{"formula": "Al1 Ca1 F6 Li1", "sg": "P-31c", "case": "-0.75% biaxial strain in the (0001) plane", "xc": "LDA", "m_e* [mₑ]": 0.57}
{"formula": "C2 N3 Nb4 V1", "sg": "Cm", "xc": "PBE", "density of electronic states g(E) within roughly 0.2 eV on either side of the Fermi level [states/eV per atom]": 0.463}
{"formula": "MoGeSi", "sg": "I4mm", "case": "+2.4% biaxial strain in the (110) plane", "xc": "LDA", "density of electronic states g(E) within roughly 0.2 eV on either side of the Fermi level [states/eV per atom]": 0.180, "avg. Fermi velocity v_F [10⁵ m/s]": 4.090}
{"formula": "Hf3 S2 Se8 V2", "sg": "P3m1", "xc": "PBE+D3(BJ)", "cell volume per atom [Å³/atom]": 22}
{"formula": "Fe1 Ru1 Si2 Y2", "sg": "P-4m2", "xc": "PET-OMat-S (machine-learned potential)", "elastic stiffness c44 [GPa]": 41.35}
{"formula": "Se1 Zn1", "case": "+2% biaxial strain in the (001) plane", "xc": "PBEsol", "elastic strain energy [meV per atom]": 4.012, "mean in-plane stress σ_∥ (positive = tensile) [GPa]": 1.473}
{"formula": "GeSb2Te4", "sg": "R3m", "xc": "rVV10", "E_form [eV per atom]": -0.1, "observed": "GeSb2Te4 (layered tetradymite-like, R-3m): formation enthalpy -79.14 kJ/mol, or -0.1172 eV/atom (298 K, silver-saturated, extrapolated from 455-505 K, EMF of galvanic cells)"}
{"formula": "Pt", "xc": "GFN1-xTB (tight binding)", "cell volume per atom [Å³/atom]": 17, "observed": "volume 15.09 Å³/atom (diffraction)"}
{"formula": "Ba3Mn2O8", "sg": "R-3m", "xc": "HSE06", "calculated band gap E_g [eV]": 3.2}
{"formula": "ordered Si0.5Ge0.5", "sg": "P3m1", "case": "+3.6% biaxial strain in the (0001) plane", "xc": "B3PW91", "calculated band gap E_g [eV]": 0.9, "observed": "Si0.5Ge0.5 (alloy, amorphous): optical gap 1.43 eV (film, hydrogenated a-Si,Ge:H, about 50 at.% Ge, magnetron sputtered, Tauc plot)"}
{"formula": "Bi1 Na3", "sg": "Fm-3m", "xc": "PW91", "cell volume per atom [Å³/atom]": 29}
{"formula": "HfSn3S8", "sg": "R-3m", "case": "+0.5% biaxial strain in the (0001) plane", "xc": "PBE0@PBE", "calculated band gap E_g [eV]": 2.3}
{"formula": "Ge1 O6 Pb1 Ti2", "sg": "P4mm", "xc": "LAK", "reciprocal of the direction-averaged inverse hole effective mass [mₑ]": 0.771}
{"formula": "O5 Ta1 V1", "sg": "I4mm", "case": "at 6 GPa", "xc": "PBEsol", "cell volume per atom [Å³/atom]": 16, "observed": "O5 Ta1 V1 (Pnma) at ambient pressure: volume 16.19 Å³/atom (diffraction)"}
{"formula": "ordered SnS1.25Se0.75", "case": "2D sheet, +1.2% biaxial strain in its plane", "xc": "HSE06@PBE", "remark": "doubtful", "VBM depth below vacuum [eV]": 6.7}
{"formula": "Cd1 K1 Sb1", "sg": "P4/nmm", "case": "+0.75% uniaxial strain along [110]", "xc": "r2SCAN", "remark": "without LO-TO splitting", "highest Γ-point phonon frequency [1/cm]": 144}